Computed values

At the DFT (PBEsol) level, TiTa3B4 [Pmm2] (-1.2% uniaxial strain along [001]) shows a volume of 10.8 Å^3/atom. According to EAM (force field), WNi7 [Fm-3m] has a volume of 11.4 Å^3/atom. At the DFT-LDA level, strontium titanium trioxide (SrTiO₃) [R3m] (remark: doubtful) shows a volume of 11.5 Å^3/atom. As measured, SrTiO3 (Pm-3m) has a volume of 11.91 Å³/atom (diffraction). At the GFN1-xTB (tight binding) level, GaAl₅P₅As [P3m1] (-1.2% (0001) biaxial strain) shows a volume of 21.3 Å^3/atom. At the DFT (PBEsol) level, Ba₂BiVN₄ [P4mm] (at 16 gigapascals) shows a volume of 15.3 Å^3/atom. According to SevenNet-0 (machine-learned potential), FeNi₂B [Pnma] (+1% (001) biaxial strain) has a volume of 9.7 Å^3/atom. According to OFR2, chalcopyrite magnesium germanium diphosphide (at 1.5 gigapascals) has a volume of 21.4 Å^3/atom. At the DFT (PBEsol) level, InS [Pnnm] (remark: doubtful: it relaxed to a cell whose proportions differ from the given one's by over 8%) shows a volume of 23.1 Å^3/atom. When it is measured, the volume is 23.29 Å³/atom (diffraction). According to PET-OMat-S (machine-learned potential), NiCo2CuSn2 [Immm] has a volume of 14.6 Å^3/atom. According to N12, D019 trititanium aluminide has a volume of 16.2 Å^3/atom. As measured, Ti3Al (P63/mmc) has a volume of 16.72 Å³/atom (300 K, diffraction). According to MACE-MPA-0 (machine-learned potential), TaNbCo₃Al₃ [P4mm] (+1% (001) biaxial strain) has a volume of 14.0 Å^3/atom. At the DFT (PBEsol) level, Na₃Mg₄Y [P4/mmm] shows a volume of 27.7 Å^3/atom.